- Ba3Si2Ge2 (space group Immm): HSE volume per atom 29.3 A^3/atom
- orthorhombic CeGa (space group Cmcm, no. 63): PBEsol+D3(BJ) volume per atom 22.6 A^3/atom
- trigonal BaCaAg2As2 (space group P-3m1, no. 164): HSE volume per atom 25.0 A^3/atom
- tetragonal Ca3Sc2Cr2As2O5 (space group I4/mmm, no. 139): GGA-PBEsol volume per atom 14.9 A^3/atom
- rhombohedral LaNi4Ga2Al (space group R-3m, no. 166): HSE volume per atom 15.1 A^3/atom
- trigonal ordered GaSb0.5P1.5 (space group P3m1, no. 156): MACE-MPA-0 (machine-learned potential) volume per atom 24.6 A^3/atom
- Sr6IrO (space group P-31m), -0.8% uniaxial strain along [0001]: r²SCAN volume per atom 40.0 A^3/atom
- tetragonal KYNb2O6 (space group I-42m, no. 121): LDA volume per atom 12.1 A^3/atom
- tetragonal ordered Cd0.2Zn0.8O (space group I4/mmm, no. 139): r²SCAN volume per atom 10.6 A^3/atom
- tetragonal Sn3GeSi2 (space group I-4m2, no. 119): SCAN volume per atom 27.7 A^3/atom
- Al2Se3 (space group Pna21): GGA-PBEsol volume per atom 21.5 A^3/atom; vs expt.: Al2Se3 (Cc): volume 24.63 Å³/atom (diffraction)
- monoclinic La6SbBi5 (space group C2/m, no. 12), +1.5% uniaxial strain along [100]: GGA-PBEsol volume per atom 35.1 A^3/atom
- orthorhombic K2UO4 (potassium uranate) (space group Cmmm, no. 65): r²SCAN volume per atom 21.3 A^3/atom; vs expt.: K2UO4 (I4/mmm): volume 17.62 Å³/atom (diffraction)
- orthorhombic Pd2Pt6In (space group Imm2, no. 44), +1.5% biaxial strain in the (100) plane: HSE volume per atom 15.5 A^3/atom
- monoclinic C2H8N2 (space group P2_1/c, no. 14), at 2 GPa: r2SCAN+D3(BJ) volume per atom 6.1 A^3/atom; vs expt.: C2H8N2 (P21/c) at ambient pressure: volume 7.19 Å³/atom (296 K, diffraction)
- tetragonal Ta3Mo4 (space group I4mm, no. 107): EAM (force field) volume per atom 16.5 A^3/atom
- orthorhombic In4PAsSb2 (space group Aem2, no. 39), at 1.5 GPa: GGA-PBEsol volume per atom 29.7 A^3/atom
- tetragonal HfNbO4 (space group P-42_1m, no. 113): r²SCAN volume per atom 12.2 A^3/atom
- tetragonal Ti7Mo (space group P4/mmm, no. 123): AM05 volume per atom 16.5 A^3/atom
- tetragonal HfTiMoPd (space group P4mm, no. 99), +3.6% biaxial strain in the (001) plane: SCAN volume per atom 17.3 A^3/atom
- rhombohedral TiSe2 (titanium diselenide) (space group R-3m, no. 166), at 4 GPa: rev-vdW-DF2 volume per atom 21.4 A^3/atom; vs expt.: TiSe2 (P-3m1) at ambient pressure: volume 21.60 Å³/atom (diffraction)
- orthorhombic MoAl (space group Pmma, no. 51): LDA volume per atom 14.7 A^3/atom
- orthorhombic Ga2Sn4BiAs (space group Aem2, no. 39), +1.2% biaxial strain in the (001) plane: GGA-PBEsol volume per atom 31.5 A^3/atom
- scheelite-type PWO: GGA-PBEsol volume per atom 14.8 A^3/atom; vs expt.: volume 14.81 Å³/atom (290 K, diffraction)
- cubic BaCaSnBiO6 (space group F-43m, no. 216): r²SCAN volume per atom 15.0 A^3/atom
- tetragonal InGa2Al2P5 (space group I-4m2, no. 119): GFN1-xTB (tight binding) volume per atom 22.6 A^3/atom
- orthorhombic MnAlB (space group Cmmm, no. 65): SG4 volume per atom 10.8 A^3/atom
- alpha-germanium selenide: rev-vdW-DF2 volume per atom 23.6 A^3/atom; vs expt.: volume 22.91 Å³/atom (diffraction)
- SrSnO3 (space group P4/mbm): MACE-MPA-0 (machine-learned potential) volume per atom 13.7 A^3/atom; vs expt.: SrSnO3 (Pnma): volume 13.07 Å³/atom (diffraction)
- tetragonal Y2Co4Si3P (space group P4mm, no. 99), spins alternating (100) planes: GGA-PBEsol volume per atom 13.9 A^3/atom
- tetragonal MgSc2Fe (space group P4/mmm, no. 123), +1% biaxial strain in the (001) plane: r²SCAN volume per atom 19.5 A^3/atom
- Mn2Fe5Ni3 (space group P2/m): MACE-MPA-0 (machine-learned potential) volume per atom 11.3 A^3/atom